First-principles data

| crystal | space group | system | theory | remark | E_f [eV per atom] | experimental value |
|---|---|---|---|---|---|---|
| rhombohedral BaCa₂Zn₂In₂ | No. 166 | - | r²SCAN+SOC | doubtful: it includes the strain energy of another functional's geometry | -0.42 | - |
| orthorhombic Au₃InBiSb | No. 67 | 2/2 SL | HSE06 | doubtful: it includes the strain energy of another functional's geometry | -0.03 | - |
| orthorhombic Co₂ZrSiGe | No. 65 | 1/1 SL | MACE-MPA-0 (machine-learned potential) | - | -0.65 | - |
| monoclinic HfTiNb₄ | No. 12 | 2/2 SL | BLYP | doubtful: it includes the strain energy of another functional's geometry | 0.05 | - |
| rhombohedral TaNbS₄ | No. 160 | 1/1 SL | HSE06+D3(BJ) | - | -1.26 | - |
| CsKAgF5 | Pmm2 | 2 + 2 superlattice | PBEsol | - | -1.97 | - |
| tetragonal Ta₃Fe₂ | No. 139 | - | PET-OMat-S (machine-learned potential) | - | -0.03 | - |
| trigonal CsAlBiH | No. 156 | - | PET-MAD-S 1.6 (machine-learned potential) | - | -0.39 | - |
| tetragonal Ag₂ScInS₄ | No. 82 | 1/1 SL | PET-MAD-S 1.6 (machine-learned potential) | - | -0.95 | - |
| tetragonal TaNb₃Co₄ | No. 107 | - | r2SCAN | - | 0.10 | - |
| tetragonal MoRh₂Ga | No. 139 | - | PET-OMat-S (machine-learned potential) | - | -0.31 | - |
| WC-type TaC | No. 187 | - | RPA@r²SCAN | - | -0.28 | TaC (NaCl type, Fm-3m): formation enthalpy -34.2 kcal/mol (298 K) |
| monoclinic IrRhCo₈ | No. 10 | 1/1 SL | r2SCAN | doubtful: it includes the strain energy of another functional's geometry | 0.03 | - |
| hexagonal BaCo₃Pb₂ | No. 191 | - | r2SCAN | doubtful: it includes the strain energy of another functional's geometry | 0.41 | - |
| TiVN2 | R-3m | 2 + 2 superlattice | r2SCAN | - | -1.58 | - |
| monoclinic CaCuAuSn₂ | No. 10 | 1/1 SL | PET-MAD-S 1.6 (machine-learned potential) | - | -0.41 | - |
| tetragonal Hf₄MnFeIr₂ | No. 123 | 1/1 SL | LAK | - | -0.62 | - |
| orthorhombic NbMoAs₂ | No. 44 | 1/1 SL | mBEEF | doubtful: it includes the strain energy of another functional's geometry | -0.49 | - |
| tetragonal Zr₂Rh | No. 139 | - | SOGGA | doubtful: it includes the strain energy of another functional's geometry | -0.54 | - |
| chalcopyrite CuBSe2 | I-42d | - | SevenNet-0+D3(BJ) (machine-learned potential) | - | -0.14 | - |
| tetragonal SmBiO₂Br₂ | No. 99 | 1/1 SL | r²SCAN+D3(BJ) | - | -2.24 | - |
| post-perovskite MgGeO₃ | - | - | PBEsol | - | -2.15 | MgGeO3 (phase not stated): formation enthalpy -1208.3 kJ/mol (298 K) |
| trigonal GeGaBiSe | No. 156 | - | RPA@r²SCAN | - | -0.21 | - |
| hexagonal PtTe | No. 194 | - | rev-vdW-DF2 | doubtful: it includes the strain energy of another functional's geometry | -0.05 | - |
| L12 TiPd₃ | No. 221 | - | HSE06 | doubtful: it includes the strain energy of another functional's geometry | -0.77 | TiPd3 (P63/mmc): formation enthalpy -260 kJ/mol (powder, direct synthesis calorimetry) |
| hexagonal CaRu₂Ni₃ | No. 191 | - | LDA | doubtful: it includes the strain energy of another functional's geometry | 0.20 | - |
| cubic Ti₃Sn | No. 223 | - | MACE-MPA-0 (machine-learned potential) | - | -0.31 | - |
| D022 NbAl₃ | No. 139 | - | PET-OMat-S (machine-learned potential) | - | -0.42 | - |
| monoclinic Zr₃Pt₂Ni | No. 11 | - | PBEsol | - | -0.88 | - |
| rhombohedral AlSbGa₂Se₄Te₂ | No. 160 | 2/2 SL | optPBE-vdW | doubtful: it includes the strain energy of another functional's geometry | -0.38 | - |
| rhombohedral Ca₂La₂Zn₂Al | No. 166 | 2/2 SL | LDA | doubtful: it includes the strain energy of another functional's geometry | -0.11 | - |
| tetragonal BaCu₃Si | No. 129 | - | PBEsol | - | -0.14 | - |